First-principles data

Within GGA-PBE, tetragonal O6SnSr2Ti (P4/mmm) is found to have a volume of 13.0 Å3/atom. tetragonal As2Ni4Ti (P4_2/mnm) was studied in GGA-PBEsol, where its volume equals 12.5 Å3/atom. rhombohedral CdS3SeZn3 (R3m) was studied in PET-OMAD-S (machine-learned potential), where its volume equals 21.3 Å3/atom. tetragonal LaP2Ru2 (I4/mmm) was studied in GGA-PBEsol, where its volume equals 17.1 Å3/atom. orthorhombic AlB2N3 (Imm2) was studied in PET-OMAD-S+D3(BJ) (machine-learned potential), where its volume equals 7.2 Å3/atom. Within GGA-PBEsol, orthorhombic CoGe2RhV2 (Pmn2_1) is found to have a volume of 13.3 Å3/atom. Within GGA-PBEsol, delafossite CuYO2 (R-3m) is found to have a volume of 15.1 Å3/atom. Within MACE-MPA-0 (machine-learned potential), alpha-O5V2 (Pmmn) (remark: doubtful: it relaxed to a cell whose proportions differ from the given one's by over 8%) is found to have a volume of 14.3 Å3/atom. Experimentally, it has a volume of 12.65 Å³/atom (diffraction). monoclinic Pd3Sb4 (C2/m) was studied in WC, where its volume equals 21.5 Å3/atom. rhombohedral AsFMo (R3m) was studied in PET-MAD-S 1.6+D3(BJ) (machine-learned potential), where its volume equals 16.2 Å3/atom. Within PET-OMat-S (machine-learned potential), AuAlAsBr (Cc) is found to have a volume of 30.4 Å3/atom. orthorhombic AgCr2CuS8Ti2 (Imm2) was studied in GGA-PBEsol, where its volume equals 17.6 Å3/atom.